Calculated properties

PBEsol predicts that Li3PS2Se2 [Fmm2] has a directionally averaged hole effective mass (harmonic mean) of 1.520 m₀. PBEsol predicts that the Ti-Co-Be compound TiCo2Be [Fm-3m, No. 225] (under biaxial strain of +1.5% in the (110) plane) (remark: doubtful) has a density of states N(E) averaged over approximately EF ± 0.2 eV of 0.181 states/eV per atom. HSE06 predicts that cubic PbCsCl3 has a computed minimum direct band gap of 2.765 eV. PBEsol predicts that Mg2ScTa [Pmm2] (+2% biaxial strain in the (001) plane) has a maximum distance from Ta to its first-shell neighbors of 3.190 angstrom and a (001) out-of-plane strain of -1.739 %. r2SCAN gives Hg2InVAs4 [I-4] a density of states N(E) averaged over approximately EF ± 0.2 eV of 0.190 states/eV per atom. PET-OMat-S+D3(BJ) (machine-learned potential) gives In4Ga2P3As3 [Cm] (remark: without LO-TO splitting) a highest Γ-point phonon frequency of 332 cm-1. PBE predicts that Bi-I (pressurized to 1.5 GPa) (remark: without LO-TO splitting) has a highest Γ-point phonon frequency of 99 cm-1. In the lab, Bi (rhombohedral (A7), R-3m) at ambient pressure shows a highest zone-centre phonon of 98 cm⁻¹ (Raman). PBE gives Sn3Mg4SiAs8 [P3m1, No. 156] a V/N of 27.6 Å³ per atom. PBEsol gives ordered Hf0.25Zr0.75O2 [I-42m, No. 121] an electron band mass of 0.78 m₀. r2SCAN predicts that BiTaSb2O10 [Pm, No. 6] has a computed bandgap energy of 0.00 eV. PBEsol predicts that hcp Hf has an in-plane ρ0 × λ (⊥ c) of 15.04 10⁻¹⁶ Ω m² and a ρλ product along [001] of 11.26 10⁻¹⁶ Ω m². rev-vdW-DF2 gives the vanadium molybdenum nitride VMoN2 [R-3m, No. 166] (using the TaMoN2 cell parameters) a computed bandgap energy of 0.00 eV. LDA predicts that Ga12PbSn [P4/mmm] (at 6 GPa) has a computed bandgap energy of 0.00 eV. HSE06 predicts that Ag3Cl2Br [P-6m2, No. 187] (using the Na3Cl2Br cell parameters) has a computed minimum direct band gap of 2.075 eV. PBEsol gives ordered In0.5Ga0.5P [P-4m2, No. 115] (using the InGaAs2 cell parameters) a mean distance to the closest neighbouring atom of 2.514 angstrom and an average distance from the P site to its 4 nearest neighbors of 2.547 angstrom. PET-OMAD-S (machine-learned potential) predicts that wurtzite ZnO [P63mc, No. 186] (uniaxial strain ∥ [0001]: -1.5%) has an E(ε) − E(0) of 1.256 meV atom⁻¹ and a tension-positive uniaxial stress of -2.175 GPa. PBE gives the calcium titanium tin oxide Ca2TiSnO6 [Pmm2, No. 25] a directionally averaged hole effective mass (harmonic mean) of 1.626 m₀. PBE predicts that zinc-blende GeC (uniaxial strain ∥ [111]: +1.2%) has a computed bandgap energy of 1.62 eV. MACE-MPA-0+D3(BJ) (machine-learned potential) predicts that cubic perovskite TiBaO3 (relaxed from Pmmm) has a heat of formation of -3.31 eV/atom. When TiBaO3 (P4mm) is measured, the formation enthalpy is -1659.8 kJ/mol (298 K). PBEsol predicts that the tungsten sulfide WS2 [P42/mnm, No. 136] has a heat of formation of -0.47 eV/atom. Experimentally, WS2 (C7, P63/mmc) has a formation enthalpy of -259.4 kJ/mol (298.15 K). PBEsol predicts that Si2Ge5C [P3m1] has a computed bandgap energy of 0.00 eV. PBE gives the manganese nickel gold antimonide Mn2NiAuSb2 [R3m, No. 160] (under biaxial strain of -0.5% in the (0001) plane) a density of states N(E) averaged over approximately EF ± 0.2 eV of 0.250 states/eV per atom, a spin polarization near the Fermi level of 42.86 %, a maximum local spin moment of 4.043 μB, an E(ε) − E(0) of 0.480 meV atom⁻¹ and a mean in-plane stress (negative in compression) of -0.705 GPa. PBEsol gives the Mn-Fe-Ni compound Mn2FeNi [P4/mmm, No. 123] (under biaxial strain of +0.5% in the (100) plane) (remark: doubtful) a V/N of 10.3 Å³ per atom. PBEsol predicts that ordered AlSb0.75P0.25 [P-43m, No. 215] has a ρ_calc of 3.897 g/cm³, a mean distance to the closest neighbouring atom of 2.518 angstrom, a cell length a of 5.989 angstrom and an average distance from the Al site to its 4 nearest neighbors of 2.596 angstrom.